Calculated properties

DFT (r2SCAN) predicts that monoclinic bismuth oxyselenide (Bi2O2Se) in C2/c has a computed smallest direct gap of 1.692 eV.
HSEsol+SOC predicts that a thin (100)-oriented layer of Ag5InSr (about 7 Å thick, with Hg for the outermost Ag) (remark: doubtful) has a density of states within about 0.2 eV of the Fermi level of 0.247 states/eV per atom.
HSEsol predicts that tetragonal NbPd3Zr4(110) in P4/mmm (4.8 Å film) has a density of states within about 0.2 eV of the Fermi level of 0.822 states/eV per atom.
DFT-PBEsol predicts that a neutral Np vacancy in NpS in Pm-3m (32-atom cell, Np-rich) has a formation energy of -0.7 eV.
hybrid DFT (HSE06) predicts that orthorhombic CaPb4S5(100) in Immm (8.3 Å film) has an ionization potential of 4.9 eV.
MACE-MPA-0 (machine-learned potential) gives orthorhombic As4Ga2In3P in Imm2 a volume of 27 Å³ per atom.
PET-OMat-S (machine-learned potential) gives tetragonal CoFePd2(100) in I4/mmm (7.5 Å film) a surface energy of 1.8 J/m².
rev-vdW-DF2 predicts that PbCdSe2 in P63mc (remark: doubtful: it includes the strain energy of another functional's geometry) has a formation energy of -0.5 eV per atom.
DFT (r2SCAN) gives the (110) surface of Cu2O3 in Fdd2 (14.9 Å film) an electron affinity of 7.2 eV.
hybrid DFT (HSE06) predicts that a neutral zirconium interstitial in triclinic CuF11NaZr2 in P-1 (30-atom cell, from the pure elements) (remark: doubtful: it includes the strain energy of another functional's geometry) has a formation energy of -2.1 eV.
r²SCAN+D3(BJ) predicts that a neutral sulfur monovacancy (next to 1 Mo and 2 W) in orthorhombic MoS8TiW2 in Pmm2 (24-atom cell, from the pure elements) has a formation energy of 3.7 eV.
r²SCAN+rVV10+SOC predicts that a neutral lanthanum monovacancy in monoclinic Cu2LaMgSi2 in C2/m (24-atom cell) has a density of states within about 0.4 eV of the Fermi level of 0.357 states/eV per atom.
DD-r²SCANH predicts that lithium substituting for silicon in X1-lutetium orthosilicate (1 in 4) (remark: doubtful) has a computed widest gap near the Fermi level of 4.123 eV. When undoped Lu2SiO5 (C2/c) is measured, the optical gap is 6.6 eV (8 K).
hybrid DFT (HSE06) gives a neutral hafnium monovacancy (site 1 of 2) in trigonal Hf2N6Nb3Ta in P3m1 (48-atom cell) a density of states within about 0.4 eV of the Fermi level of 0.196 states/eV per atom.
DFT (r2SCAN) gives rhombohedral CIrV2(11-20) in R3m (4.2 Å film) a mean distance to the nearest neighbour of 2.072 Å, a distance between the film's outermost nuclei of 2.911 Å and a shortest distance between two atoms of 1.941 Å.
r²SCAN+D3(BJ) predicts that a sheet of ZrSnSe4 in P21/m (2 layers) has a hole mass (harmonic mean over directions) of 0.316 m_e.
BEEF-vdW predicts that tetragonal Fe2NiPt in I4/mmm has a density of states within about 0.2 eV of the Fermi level of 0.619 states/eV per atom, a mean Fermi velocity of 4.415 10⁵ m/s, a spin polarisation near the Fermi level of -50.99 % and a largest spin moment on one atom of 2.798 μB.
B3LYP gives a neutral F interstitial in Sr2AgAuO4 in C2/m (24-atom cell) (remark: doubtful: the moment doesn't fit the electron count, so bands are partly filled on this k-mesh) a computed widest gap near the Fermi level of 1.952 eV, a computed gap between filled and empty levels of 0.000 eV, a net spin moment of the cell of 0.750 μB and a largest spin moment on one atom of 0.099 μB.
DFT-PBEsol gives tetragonal Hf2Ir in I4/mmm a density of states within about 0.2 eV of the Fermi level of 0.641 states/eV per atom and a mean Fermi velocity of 4.057 10⁵ m/s.
r²SCAN+SOC predicts that a neutral nitrogen monovacancy (site 2 of 2) in trigonal C3In2N3Zr8 in P-3m1 (48-atom cell, from the pure elements) (remark: doubtful: it includes the strain energy of another functional's geometry) has a formation energy of 4.3 eV.
DFT-PBEsol gives a neutral indium monovacancy (site 3 of 4) in monoclinic AlGaIn2Sb4 in Pm (32-atom cell, from the pure elements) a formation energy of 2.1 eV.
DFT (r2SCAN) predicts that a neutral Cu vacancy in AgCuAl3 in I4mm (45-atom cell) (remark: doubtful) has a density of states within about 0.4 eV of the Fermi level of 0.328 states/eV per atom.
SevenNet-l3i5 (machine-learned potential) gives hexagonal Ni12Pt2Si7 in P-6 an elastic constant C44 of 73.36 GPa and a Poisson's ratio (Hill average) of 0.387.
DFT (r2SCAN) predicts that a neutral fluorine monovacancy in rhombohedral F6HgMn in R-3 (32-atom cell, from the pure elements) has a formation energy of 3.0 eV.